Simulation summary

BaLaNO (No. 160) | HSE06 | calculated lowest direct band-gap energy E$_{dir}$: 1.930 eV | hole effective mass m$_h$* harmonically averaged over directions: 1.091 m0
Zr$_2$N$_2$O (No. 139), (100)-oriented surface, d$_{slab}$ = 6.0 Å | HSE06 | calculated lowest direct band-gap energy E$_{dir}$: 3.623 eV
Ga2PSb (I-42d), (110) surface, 4.1 Å film | HISS | calculated lowest direct band-gap energy E$_{dir}$: 2.538 eV
Ca$_2$NH (No. 166), (11$\bar{2}$0)-oriented surface, d$_{slab}$ = 14.1 Å | HISS | calculated lowest direct band-gap energy E$_{dir}$: 2.236 eV
InGa$_3$Se$_3$S (No. 6) | GW (G₀W₀@PBEsol) | calculated lowest direct band-gap energy E$_{dir}$: 1.724 eV
CdZn2Se2Te (P3m1) | HISS+SOC | calculated lowest direct band-gap energy E$_{dir}$: 1.508 eV | hole effective mass m$_h$* harmonically averaged over directions: 0.255 m0
KTlCl$_2$ (No. 160), (11$\bar{2}$0)-oriented surface, d$_{slab}$ = 6.5 Å | mBEEF | calculated lowest direct band-gap energy E$_{dir}$: 4.188 eV
In$_3$NP$_2$ (No. 36), (110)-oriented surface, d$_{slab}$ = 7.7 Å | HISS | calculated lowest direct band-gap energy E$_{dir}$: 2.198 eV
Hg$_2$Zn$_3$Se$_3$Te$_2$ (No. 8), (010)-oriented surface, d$_{slab}$ = 4.2 Å | r2SCAN | calculated lowest direct band-gap energy E$_{dir}$: 2.078 eV
MgHgI$_2$ (No. 166) | AM05 | calculated lowest direct band-gap energy E$_{dir}$: 3.054 eV
Pb$_3$Se$_2$Te (No. 164), (11$\bar{2}$0)-oriented surface, d$_{slab}$ = 8.8 Å | vdW-DF3-opt2 | calculated lowest direct band-gap energy E$_{dir}$: 1.093 eV
MgZn$_2$O$_3$ (No. 164), (11$\bar{2}$0)-oriented surface, d$_{slab}$ = 7.5 Å | OFR2 | calculated lowest direct band-gap energy E$_{dir}$: 0.572 eV; vs experimental value: MgZn2O3 (alloy, P63mc): band gap 3.99 eV (film, optical transmission)
SnSe2 (R-3m), sheet, 2 layers | HSE06+D3 | calculated lowest direct band-gap energy E$_{dir}$: 1.696 eV; vs experimental value: SnSe2 (phase not stated): smallest direct gap 1.97 eV (single crystal, 77 K, allowed direct transitions, n-type, optical absorption)
MgSbSe2Br, (110) film, about 11 Å thick (on the ordered crystal's own axes), with Cl for the outermost Br | HSE06 | calculated lowest direct band-gap energy E$_{dir}$: 2.461 eV
SnGe3 (Pmm2), (110) surface, 3.5 Å film, hydrogen-capped | PBEsol | calculated lowest direct band-gap energy E$_{dir}$: 2.748 eV
NaAlSe$_2$ (No. 12), (001)-oriented surface, d$_{slab}$ = 5.6 Å | HSE06 | calculated lowest direct band-gap energy E$_{dir}$: 3.275 eV
CsHg2GaSe4, (001) film, about 9 Å thick (on the ordered crystal's own axes) | vdW-DF3-opt2 | calculated lowest direct band-gap energy E$_{dir}$: 1.594 eV
YRhAu$_2$ (No. 119), (100)-oriented surface, d$_{slab}$ = 8.3 Å | r2SCAN (remark: doubtful: the gap is so narrow that the bands may be crossed or inverted) | calculated lowest direct band-gap energy E$_{dir}$: 0.038 eV
Pb$_6$Se$_5$Te (No. 164) | HSE06 | calculated lowest direct band-gap energy E$_{dir}$: 0.869 eV
Ag$_2$GeS$_2$Se (No. 36) | HSE06 | calculated lowest direct band-gap energy E$_{dir}$: 1.507 eV
CsBeCl$_3$ (No. 12) | HSE12 | calculated lowest direct band-gap energy E$_{dir}$: 7.583 eV | hole effective mass m$_h$* harmonically averaged over directions: 4.403 m0
ZrTeS$_4$ (No. 12), 2D sheet, number of layers: 1 | LDA | calculated lowest direct band-gap energy E$_{dir}$: 1.214 eV
In3P2As (C2), (100) surface, 6.3 Å film | HSEsol | calculated lowest direct band-gap energy E$_{dir}$: 1.246 eV
KAs$_2$ (No. 12), (110)-oriented surface, d$_{slab}$ = 13.7 Å | HSE06 | calculated lowest direct band-gap energy E$_{dir}$: 1.172 eV